Computed values

| formula | space group | case | theory | remark | result | experiment |
|---|---|---|---|---|---|---|
| pyrope (Mg3Al2Si3O12) | - | - | DFT-LDA | - | compression modulus 178 GPa | bulk modulus = 171 GPa (pyrope, static compression XRD) |
| Cr3B4 | Immm, #71 | - | HSEsol | - | Cr spin moment 2.18 μB | - |
| Na7Co2O6 | C2/c, #15 | - | r²SCAN+D4 | - | V/N 14 Å³ per atom | volume = 14.47 Å³/atom (diffraction) |
| YFe3 | R-3m | - | rVV10 | - | net magnetic moment μ 1.3 μB per atom | saturation moment per atom = 1.25 μB |
| lead tetraborate | Pmn21, #31 | - | r2SCAN meta-GGA | - | atomisation energy per atom 6.38 eV per atom | - |
| Cs5P5Se12 | P-4, #81 | - | B3LYP | - | E_f -0.7 eV per atom | - |
| wurtzite zinc monosulfide | P63mc, #186 | - | DFT-LDA | - | unit-cell edge length a 3.739 Å; c lattice constant 6.141 Å | a = 3.823, c = 6.261 Å (hexagonal, 299 K) |
| Tl2O | R-3m | - | vdW-DF-cx | - | V/N 22 Å³ per atom | volume = 22.51 Å³/atom (diffraction) |
| Ba2V4Te3O18 | C2/c, #15 | - | MS2 | - | V/N 15 Å³ per atom | volume = 15.09 Å³/atom (293 K, diffraction) |
| scheelite-type strontium molybdate(VI) | I41/a, #88 | - | r²SCAN+rVV10 | the highest polar mode's | frequency of the q = 0 transverse optical mode 813 cm-1 | - |
| manganese(II) metasilicate | P21/c, #14 | - | LAK | - | unit-cell edge length a 9.589 Å; cell parameter along the b axis 9.324 Å; c lattice constant 5.365 Å; β 102.13 deg | - |
| vacancy-ordered double perovskite rubidium hexabromostannate(IV) | - | structure relaxed with r2SCAN+rVV10 | HISS | - | calculated band gap Eg 2.7 eV | - |
| indium trihydroxide | R-3, #148 | - | r²SCAN0 | - | E_f -1.4 eV per atom | In(OH)3 (Im-3): formation enthalpy = -895 kJ/mol (298 K) |
| La5Si3 | I4/mcm, #140 | - | HSE06 hybrid DFT | - | unit-cell edge length a 8.025 Å; c lattice constant 14.023 Å | a = 7.95, c = 14.04 Å (Cr5B3 type) |
| potassium iodide | Fm-3m, #225 | - | RPBE | - | static dielectric constant 7 | static permittivity = 4.94 (at 1 MHz) |
| IrS2 | Pnma | on the r2SCAN structure | HISS | - | calculated band gap Eg 1.4 eV | optical gap = 0.9 eV (300 K, direct) |
| α-elemental bismuth | - | - | HSE06+D3, on the crystal relaxed again in that, Reuss's bound, as under hydrostatic pressure | relaxed again to a volume 8% smaller than its ground state's | compression modulus 45 GPa | bulk modulus = 31.3 GPa (cast) |
| CaZnOS | P63mc | on the r2SCAN structure | HISS | - | calculated direct gap Eg^dir 4.65 eV | band gap = 4.27 eV (powder, diffuse reflectance) |
| skutterudite rhodium triarsenide | - | - | HSE06 hybrid DFT | - | compression modulus 135 GPa | bulk modulus = 130 GPa (skutterudite) |
| RuB2-type osmium diboride | - | - | r²SCAN+rVV10 | - | E_f -0.2 eV per atom | - |
| NaOsO3 | Pnma, #62 | - | HSE06 hybrid DFT | - | E_f -1.3 eV per atom | - |
| lithium zinc phosphide | F-43m, #216 | - | rVV10 | - | unit-cell edge length a 5.775 Å | a = 5.751 Å (powder, X-ray diffraction) |
| Na2Mg(CO3)2 | R-3 | - | vdW-DF3-opt2 | - | E_f -2.0 eV per atom | - |
| AlB2-type vanadium diboride | P6/mmm, #191 | - | r²SCAN-L | - | net magnetic moment μ 0.0 μB per atom | - |
| AsSeI | P21/c | - | r2SCAN meta-GGA | - | V/N 33 Å³ per atom | volume = 30.09 Å³/atom (diffraction) |
| Pd2HfIn | Fm-3m | - | BEEF-vdW | - | net magnetic moment μ 0.0 μB per atom | - |
| type-a potassium trifluorocuprate(II) | - | - | rev-vdW-DF2 | - | Cu spin moment 0.58 μB | ordered moment = 0.49 μB (for Cu, neutron diffraction) |
| Gd3Ga5O12 | Ia-3d | - | rev-vdW-DF2 | - | C33 260 GPa; C44 82.0 GPa; C66 82.0 GPa | C44 = 90.4 GPa (garnet) |
| barium zinc diphosphate | P-1, #2 | - | revPBE | - | E_f -2.2 eV per atom | - |
| CeRhAs | Pnma, #62 | - | B3LYP | - | net magnetic moment μ 0.0 μB per atom | - |
| Fe2CoGa | F-43m | - | vdW-DF2 | - | E_f 0.0 eV per atom | - |
| CsAg5Te3 | P42/mnm, #136 | - | r2SCAN meta-GGA | - | unit-cell edge length a 14.787 Å; c lattice constant 4.605 Å | a = 14.672, c = 4.601 Å (diffraction) |